## Rb₂Ag₂ZrSe₄ (C222), at 2 GPa
DFT (r2SCAN) results
volume: 28.4 Å³ per atom

## Ru₄PtCu₃Al₈ (Amm2)
PET-OMat-S (machine-learned potential) results
formation energy: -0.59 eV per atom

## Sc₅RhAu₄ (P4/mmm), lattice fixed to that of Sc₅RhPd₄
DFT (PBEsol) results
density of states within about 0.2 eV of the Fermi level: 0.726 states/eV per atom

## Nb₅Mn₄Rh (P4/mmm)
PET-OMat-S (machine-learned potential) results
shear modulus (Hill average): 65.19 GPa
Young's modulus (Hill average): 176.8 GPa
elastic constant C11: 334.6 GPa
elastic constant C12: 122.5 GPa
elastic constant C13: 159.8 GPa
elastic constant C33: 292.8 GPa

## Mo₂V₂STe₇ (P3m1), [0001] axis strained uniaxially by +1%
rev-vdW-DF2 results
net magnetic moment: 0.13 μB per atom

## VWS₃Se (P3m1)
HISS results
largest spin moment on one atom: 1.197 μB

## HfGe (Pnma), lattice fixed to that of HfSi
optB88-vdW results
density of states within about 0.4 eV of the Fermi level: 0.258 states/eV per atom

## Ba2SrI6 (P-62m)
SevenNet-l3i5 (machine-learned potential) results
formation energy: -1.88 eV per atom

## C₂₈H₃₂CdO₉ (C2), at 3 GPa
rVV10 results
volume: 8.0 Å³ per atom
expt.: C28H32CdO9 (C2) at ambient pressure: volume = 9.73 Å³/atom (295 K, diffraction)

## Sr₂ZrTiN₄ (P4mm)
M05-2X results
calculated band gap: 4.98 eV

## Mo₂S₂SeTe (P2₁/m)
DFT (PBEsol) results
density: 6.092 g/cm³
mean distance to the nearest neighbour: 2.476 Å
lattice constant a: 6.550 Å
lattice constant b: 3.177 Å
lattice constant c: 12.12 Å
β of the conventional cell: 90.00 °

## TiNbRh₆Tl₄ (Cmmm)
PET-MAD-S 1.6 (machine-learned potential) results
formation energy: -0.25 eV per atom

## CoNi₃Si₂ (P6̄m2)
PET-OMat-S (machine-learned potential) results
volume: 10.9 Å³ per atom

## Ge₂Sn₃S₆Se₄ (P3m1), lattice fixed to that of Ti₂Sn₃S₆Se₄
rev-vdW-DF2 results
remark: doubtful: the gap is so narrow that the bands may be crossed or inverted
calculated band gap: 0.05 eV

## tetragonal strontium titanium oxide
hybrid DFT (HSE06) results
lattice constant a: 5.510 Å
lattice constant c: 7.800 Å
density: 5.147 g/cm³
mean distance to the nearest neighbour: 2.100 Å
shortest distance from O to its first shell of neighbours: 1.950 Å
longest distance from O to its first shell of neighbours: 1.950 Å
expt.: a = 5.507, c = 7.796 Å (50 K); SrTiO3 (perovskite, Pm-3m): density = 5.12 g/cm³ (from unit-cell volume)

## zinc(II) chloride, 2D form, under an in-plane biaxial strain of -0.75%
DFT (LDA) results
ionization potential: 7.77 eV

## C₄H₂₀B₄F₂N₂O₆ (P1̄), at 3 GPa
rVV10 results
volume: 7.2 Å³ per atom

## TaTiCoIn (P4mm), lattice fixed to that of HfTiCoIn
PBEsol+DMFT results
largest lasting moment of a d shell in the paramagnet: 0.614 μB
largest instantaneous moment of a d shell: 1.661 μB
mass enhancement of the quasiparticles: 1.664

## 2H-NbS2 (P63/mmc)
DFT (r2SCAN) results
remark: doubtful: it includes the strain energy of another functional's geometry
energy relative to the R3m structure: 0.19 meV/atom

## cubic Ti₃Sb
WC results
calculated band gap: 0.00 eV
expt.: band gap = 0 eV (A15, a metal, no gap)

## LaTaN2O (Fmmm), +3% uniaxial strain along [100]
DFT (r2SCAN) results
volume: 13.4 Å³ per atom

## In₂BP₂As (Cm)
PET-MAD-S 1.6 (machine-learned potential) results
lowest optical phonon at the zone centre (negative if imaginary): 66.06 cm⁻¹

## SrPbSnO₄ (Cmcm)
hybrid DFT (HSE06) results
formation energy: -1.85 eV per atom

## BeHg₃S₄ (P4̄3m)
rMGGAC results
mean electron effective mass: 0.17 electron masses

## C₁₄H₁₀N₄O₄ (P1̄), at 2 GPa
HSE06+D3 results
lattice constant a: 3.518 Å
lattice constant b: 7.332 Å
lattice constant c: 11.92 Å
density: 1.660 g/cm³
mean distance to the nearest neighbour: 1.138 Å
shortest distance from H to its first shell of neighbours: 1.063 Å
expt.: C14H10N4O4 (P-1): a = 3.684, b = 7.582, c = 12.451 Å (single crystal, 298 K, single-crystal X-ray diffraction, on the paper's own axes)

## ZnFeIr₂ (Fm3̄m)
PET-OMat-S (machine-learned potential) results
longitudinal speed of sound in a polycrystal: 4.884 km/s
transverse speed of sound in a polycrystal: 2.507 km/s
elastic Debye temperature: 349.0 K

## Nb₂Co₂GeGa (Pmc2₁), lattice fixed to that of Nb₂Co₂GeSi
DFT (PBEsol) results
density of states within about 0.4 eV of the Fermi level: 0.703 states/eV per atom

## Ni₂PtAl₃ (P3m1), biaxial ε_∥ = +0.5%, (101̄0) plane
DFT (r2SCAN) results
density of states within about 0.2 eV of the Fermi level: 0.465 states/eV per atom
energy relative to the unstrained cell: 0.495 meV/atom
mean in-plane stress, positive in tension: 1.276 GPa

## 21R-carborundum, shear strain of +6.75% between the [11̄00] and [0001] directions
hybrid DFT (HSE06) results
calculated smallest direct gap: 3.717 eV
expt.: unstrained SiC (cubic, F-43m): smallest direct gap = 6.0 eV (300 K)

## Zr₄PbC₂Se (P6̄m2)
DFT (PBEsol) results
formation energy: -1.05 eV per atom

## YGaBr₆ (Fm3̄m)
DFT (r2SCAN) results
mean electron effective mass: 0.28 electron masses

## MgAuSb (F4̄3m)
GW (G0W0 from PBEsol) results
calculated band gap: 0.00 eV